First-principles data

MnP-type nickel monogermanide, +2% strain along the [010] axis, no transverse cell relaxation / PET-OMAD-S (machine-learned potential) / E_strain 3.018 meV per atom / stress along the uniaxial loading direction (positive for tension) 3.624 GPa
Cd4 O5 Zn1 [#166] / SevenNet-0 (machine-learned potential) / elastic stiffness c44 41.34 GPa / VRH Poisson's ratio 0.380 / speed of sound (longitudinal, polycrystalline) 5.017 km s⁻¹ / transverse sound velocity vt of the polycrystalline aggregate 2.210 km s⁻¹ / Debye temperature derived from elastic moduli 316.4 K
tetragonal zircon BiVO4 [I41/amd], -2.4% biaxial strain in the (001) plane / MACE-MPA-0 (machine-learned potential) / E_strain 10.04 meV per atom / direction-averaged in-plane stress σip (positive for tension) -4.826 GPa
Al1 Fe3 H1 [#221], spin-paired calculation / revPBE / density of states N(E) averaged over approximately EF ± 0.4 eV 1.672 states/eV per atom
C2 Ta1 V1 [#166], ε_biax = +3% in the (101̄0) plane / PBEsol / density of states N(E) averaged over approximately EF ± 0.2 eV 0.449 states/eV per atom / average vF 4.503 10⁵ m/s
Ge1 O8 Sn3 [#65] / PBE / lattice parameter a 6.695 angstrom / unit cell dimension b 6.725 angstrom / cell parameter along the c axis 6.328 angstrom / density 6.490 g/cc / avg. NN distance rNN 1.996 angstrom
Ag3 Co2 Cu1 Sn2 [#38], +1.5% [100] uniaxial strain / PBEsol / lattice parameter a 4.571 angstrom / unit cell dimension b 5.671 angstrom / cell parameter along the c axis 9.697 angstrom / density 9.809 g/cc / avg. NN distance rNN 2.642 angstrom / min. Co–1NN distance 2.397 angstrom
As1 Ga4 P3 [#115], ε_biax = -0.8% in the (001) plane / GFN1-xTB (tight binding) (remark: without LO-TO splitting) / highest optical phonon frequency at Γ 341 cm⁻¹
Cl1 Cu1 P1 Sb1 [#156], ε_biax = -2.25% in the (0001) plane / LDA / cell volume per atom 19.5 Å3/atom
R8 elemental silicon / PBE / cell volume per atom 18.2 Å3/atom; vs experiment: Si (Fd-3m): volume 20.02 Å³/atom (diffraction)
Ni4AgCuSn2 [R-3m], +2.25% uniaxial strain along [0001] / PBEsol / density of states N(E) averaged over approximately EF ± 0.2 eV 0.523 states/eV per atom / E_strain 3.798 meV per atom / stress along the uniaxial loading direction (positive for tension) 3.989 GPa
Bi2 Li1 Na1 Se4 [#99] / HSE06@PBE / calculated smallest direct gap 0.462 eV
Cd1 Mg1 Se6 Zn4 [#5] / PBEsol / ⟨d⟩ from the Se site to its 4 NNs 2.498 angstrom
O4 Si1 Sn1 [#3] / HSE06@PBE / calculated Eg 4.53 eV
Sb2 Se5 Sn2 [#8], -2% [100] uniaxial strain / LDA / E_strain 2.067 meV per atom / stress along the uniaxial loading direction (positive for tension) -1.233 GPa
Cd3 Se4 Zn1 [#8] / MACE-MPA-0 (machine-learned potential) (remark: without LO-TO splitting) / highest optical phonon frequency at Γ 189 cm⁻¹
F8 Pb1 Sr3 [#65] / PBE / electron effective mass m* 0.98 m₀
Bi1 In2 Sb1 Te6 [#160], +2% biaxial strain parallel to (001), zero out-of-plane strain / PBE+D3(BJ) / avg. NN distance rNN 3.023 angstrom / min. In–1NN distance 2.933 angstrom / longest In bond length in the first coordination shell 3.166 angstrom
Br1 Cs3 I2 [#123], ε_biax = +0.5% in the (001) plane / PBEsol / frequency of the lowest Γ-point optical mode (negative values denote imaginary frequencies) 25.91 cm⁻¹
Mg1 O5 Zn4 [#156], +1% [11̄00] uniaxial strain / PBEsol / calculated smallest direct gap 0.862 eV; vs experiment: Zn0.8Mg0.2O (alloy, Fm-3m): smallest direct gap 4.73 eV (film, abstract says band gap)
PtCuAl [I4mm] / PBEsol / density of states N(E) averaged over approximately EF ± 0.2 eV 0.361 states/eV per atom / average vF 8.404 10⁵ m/s
Al3 O6 V1 [#7] / r2SCAN / net magnetic moment μ 0.20 Bohr magnetons per atom
Mn1 Pd1 [#166] / PBE (remark: not the ground state) / density 8.809 g/cc / avg. NN distance rNN 2.699 angstrom / lattice parameter a 2.871 angstrom / cell parameter along the c axis 12.78 angstrom / ⟨d⟩ from the Mn site to its 12 NNs 2.785 angstrom
C1 N3 Zr4 [#221] / PBEsol / lattice parameter a 4.581 angstrom / density 7.234 g/cc / avg. NN distance rNN 2.291 angstrom / min. C–1NN distance 2.291 angstrom / longest C bond length in the first coordination shell 2.291 angstrom
MnPt3O8 [C2/m], +0.75% biaxial strain in the (001) plane / PBE (remark: doubtful: the gap is so narrow that the bands may be crossed or inverted) / calculated Eg 0.03 eV
Al2 As3 Ga3 Sb2 [#44] / mBJ / calculated Eg 1.10 eV
O4 Ti1 V1 [#30], -3% [001] uniaxial strain / PBEsol / cell volume per atom 9.8 Å3/atom
magnesium tin nitride [#156], -3% biaxial strain parallel to (0001), zero out-of-plane strain / HSE03 / calculated Eg 0.72 eV; vs experiment: unstrained MgSnN2 (alloy, Fm-3m): band gap 2.3 eV
15R-SiC [R3m] / revTPSS / hole eff. mass (directional harmonic avg.) 0.610 m₀; vs experiment: SiC (6H, P63mc): hole mass 1 m_e (single overall value)
As1 Ga1 In1 Sb1 [#156] / SCAN (remark: doubtful: the gap is so narrow that the bands may be crossed or inverted) / calculated smallest direct gap 0.035 eV
Cu2 K1 Se2 [#139], at a pressure of 1.5 GPa / PBEsol / density of states N(E) averaged over approximately EF ± 0.2 eV 0.564 states/eV per atom
Rb3NbSe4 [I-42m] / HSE06@PBE / calculated Eg 3.15 eV